Computed values

According to PET-OMat-S (machine-learned potential), L11 NiCu has a formation energy of 0.0 eV/atom. According to PET-OMat-S (machine-learned potential), TaSi2CGe2 (P3m1, #156) has a B_0 of 102 GPa. At the rSCAN level, SrFePt (Imma, #74) shows a magnetization M of 0.9 μ_B/atom. At the GGA-PBE level, RhCo (R-3m, #166) (+3% biaxial strain in the (0001) plane, other dimensions held) shows a mean NN distance of 2.638 Å, a minimum first-shell coordination distance d_min of Rh of 2.638 Å and a maximum distance from Rh to its first-shell neighbors of 2.720 Å. According to GGA-PBEsol, Co3Ni4Cu (P3m1, #156) (-3% biaxial strain in the (10-10) plane) has a magnetization M of 0.9 μ_B/atom. According to MEAM (force field), Mn3Fe9Co4 (Pmmm, #47) (+1.5% uniaxial strain along [001]) has an energy relative to the unstrained structure of 0.826 meV per atom and a uniaxial stress (tension positive) of 1.470 GPa. According to GGA-PBE, Mo9PtNiCu (P4mm) has a calculated band gap of 0.0 eV. According to PBE0@PBE, LaHfNO2 (Pmma) (at 6 GPa) has a calculated band gap of 3.2 eV. When LaHfNO2 (Pnma) at ambient pressure is measured, the band gap is 3.35 eV.